Simulation summary

HSE06 without dispersion (on r2SCAN+rVV10's structures) run on rhombohedral Ca2SCl2 (R-3m, no. 166), scheme: MBD-FI, parts: layers finished: exfoliation energy (HSE06, no vdW correction) = -1.8 meV/Å²
r2SCAN+U run on CrVO4-type titanium(III) phosphate (Cmcm, no. 63) finished: mean atomic volume = 11.3 Å^3/atom; vs experiment: volume 11.09 Å³/atom (diffraction)
r2SCAN+rVV10 run on tetragonal Fe2AgLiTe4 (001) (I-4, no. 82) (remark: may be polar) finished: surface formation energy = 0.46 J/m²
r2SCAN+rVV10 run on orthorhombic cesium dibromoiodide (CsIBr2) (Pnma, no. 62) finished: net spin moment = 0.00 Bohr magnetons per atom
r²SCAN run on triclinic Ni3SrB3 (P-1, no. 2) finished: elastic shear modulus = 49 GPa, tensile modulus = 129 GPa
r²SCAN run on triclinic IrLi2TeSe5 (P1, no. 1) finished: formation energy per atom = -0.49 eV atom⁻¹
r²SCAN run on orthorhombic RuIn2SrO6 (Pnma, no. 62) finished: formation energy per atom = -1.87 eV atom⁻¹
r²SCAN run on tetragonal PdFe2Mn (P4mm, no. 99) (remark: the magnetic order is undecided) finished: largest local moment = 4.13 μ_B, spontaneous magnetization = 0.00 T, magnitude of the spin polarisation of the Fermi-level density of states = 0.00 %, energy of the lowest non-ferromagnetic order relative to the ferromagnetic state = -1 meV per magnetic atom
r2SCAN+U run on rhombohedral lanthanum orthoferrite finished: formation energy per atom = -2.84 eV atom⁻¹; vs experiment: LaFeO3 (Pnma): formation enthalpy -1374 kJ/mol (298 K)
r2SCAN+rVV10 run on monoclinic Ag4P3 (P21/m, no. 11) finished: net spin moment = 0.00 Bohr magnetons per atom
r²SCAN run on orthorhombic Sn2La (Cmmm, no. 65), no spin finished: ρ = 7.01 g/cc, cohesive energy (E_coh) = 4.20 eV atom⁻¹, D(EF) = 0.444 per eV per atom
the RPA on formation and cohesion (on r2SCAN's orbitals) run on tetragonal ZrKRb2SeClF4 (I4mm, no. 107) (remark: from hcp Zr) finished: RPA energy of formation ΔEf = -2.89 eV atom⁻¹
r²SCAN run on tetragonal Ga2N (I-42d, no. 122) finished: net spin moment = 0.00 Bohr magnetons per atom
r²SCAN run on monoclinic ScAs3Se6 (C2/c, no. 15) finished: mean atomic volume = 27.3 Å^3/atom
r²SCAN run on HfFeP (Pnma), (013) surface finished: vacuum work function = 3.88 eV
r²SCAN run on tetragonal Ba2As (I-42d, no. 122) finished: net spin moment = 0.00 Bohr magnetons per atom
r2SCAN+rVV10 run on orthorhombic Zn2HgO3 (Cmc21, no. 36) finished: net spin moment = 0.00 Bohr magnetons per atom
r²SCAN run on tetragonal sodium orthoniobate (Na3NbO4) (I-42m, no. 121) finished: mean atomic volume = 15.9 Å^3/atom; vs experiment: Na3NbO4 (C2/m): volume 12.16 Å³/atom (20 K, diffraction)
HSEsol run on monoclinic SrGe2VO6 (C2/c, no. 15) finished: computed Eg (direct) = 1.63 eV, ρ = 5.07 g/cc, decomposition energy (negative if stable) = 45 meV atom⁻¹
r²SCAN run on Cu2GaGe (P-3m1) finished: computed bandgap = 0.00 eV
r²SCAN run on tetragonal AlMg2CuTe4 (I-4, no. 82) finished: mean atomic volume = 30.5 Å^3/atom
r²SCAN run on In3C (R-3m) finished: mean atomic volume = 22.9 Å^3/atom
r2SCAN+rVV10 run on hexagonal Mo3As5 (P-6m2, no. 187) finished: formation energy per atom = -0.08 eV atom⁻¹
r2SCAN+U run on monoclinic VAlSiBO6 (P21/c, no. 14) finished: bulk elastic modulus = 204 GPa
r2SCAN+rVV10 run on Hg4Po3Te (P3121), (11-20) surface finished: surface formation energy = 0.35 J/m²
LAK run on ilmenite NaSbO3 (R-3) finished: formation energy per atom = -1.79 eV atom⁻¹
r²SCAN run on orthorhombic Ga2Ge (Pmma, no. 51) finished: net spin moment = 0.00 Bohr magnetons per atom
r²SCAN run on orthorhombic Al2AgCr (Pmm2, no. 25) finished: largest local moment = 3.28 μ_B, spontaneous magnetization = 0.01 T, magnitude of the spin polarisation of the Fermi-level density of states = 5 %, energy of the lowest non-ferromagnetic order relative to the ferromagnetic state = -180 meV per magnetic atom
r2SCAN+rVV10 run on monoclinic Mo2ZrO7 (P21/c, no. 14) finished: formation energy per atom = -2.59 eV atom⁻¹
r²SCAN run on monoclinic Ru2Sm2Ce (C2/c, no. 15) finished: ρ = 9.13 g/cc, decomposition energy (negative if stable) = -6 meV atom⁻¹, D(EF) = 0.78 per eV per atom
r²SCAN run on orthorhombic Cr5ZnN4 (Cmcm, no. 63) finished: computed bandgap = 0.00 eV
r2SCAN+rVV10 run on triclinic WZr2O7 (P1, no. 1) finished: formation energy per atom = -3.19 eV atom⁻¹